{"compound": "TiTaRuCo", "space_group": "P4mm, No. 99", "system": "+2% isotropic strain within the (110) plane", "method": "DFT-PBE", "strain perpendicular to the (110) plane [%]": -1.897}
{"compound": "CdHgSeTe", "space_group": "P3m1, No. 156", "system": "shear strain of +2.25% between the [0001] and [11-20] directions", "method": "DFT (LDA)", "E(ε) − E(0) [meV per atom]": 0.576, "τ_shear [GPa]": 0.269}
{"compound": "Sn3PbSe4", "space_group": "Pm-3m, No. 221", "method": "DFT-PBEsol", "volume per atom [Å³/atom]": 26.8}
{"compound": "wurtzite AlAs", "space_group": "P63mc", "system": "+1% biaxial strain in the (0001) plane", "method": "DFT-PBE", "volume per atom [Å³/atom]": 23.9, "observed": "unstrained AlAs (F-43m): volume 22.67 Å³/atom (diffraction)"}
{"compound": "rock salt caesium chloride", "method": "DFT-PBE", "remark": "without LO-TO splitting", "highest optical phonon frequency at Γ [cm^-1]": 87, "observed": "CsCl (Pm-3m): highest zone-centre phonon 101 cm⁻¹ (film, far-infrared transmission)"}
{"compound": "hexagonal dilithium peroxide", "space_group": "P6_3/mmc, No. 194", "method": "PBE0", "calculated E_g (direct) [eV]": 5.153, "observed": "optical gap 3.0 eV (powder, 295 K, UV/Vis diffuse reflectance)"}
{"compound": "Mn3FeP4", "space_group": "Pm, No. 6", "method": "MS2", "density of states within about 0.2 eV of the Fermi energy [states/eV per atom]": 0.382, "degree of spin polarisation around E_F [%]": -44.71, "largest on-site spin moment [μB]": 1.827}
{"compound": "α-elemental chromium", "method": "PET-OMat-S (machine-learned potential)", "volume per atom [Å³/atom]": 11.6, "observed": "volume 11.99 Å³/atom (diffraction)"}
{"compound": "VBrCl", "space_group": "Cm", "system": "at 1 GPa", "method": "PBE0", "remark": "doubtful: differences from other cells or methods may come from unequal k-meshes, smearings or other settings", "largest on-site spin moment [μB]": 2.446}
{"compound": "β-iron monoselenide", "space_group": "P4/nmm, No. 129", "method": "r2SCAN+rVV10", "remark": "not the ground state; doubtful", "lowest zone-centre optic mode frequency (negative when imaginary) [cm^-1]": 149.7}
{"compound": "ZnFe2Se4", "space_group": "Fd-3m, No. 227", "system": "(001)-layered antiferromagnetic order", "method": "DFT-PBEsol", "remark": "doubtful: it includes the strain energy of another functional's geometry", "ΔE relative to the FM-initialized calculation [meV per Fe atom]": -15.69}
{"compound": "ZrPtGe", "space_group": "F-43m, No. 216", "method": "DFT-PBEsol", "C44 [GPa]": 78.68, "ν_H": 0.319, "aggregate compressional wave velocity V_P [km s⁻¹]": 4.858, "polycrystalline transverse sound velocity [km s⁻¹]": 2.504, "Debye temperature derived from elastic moduli [K]": 311.6}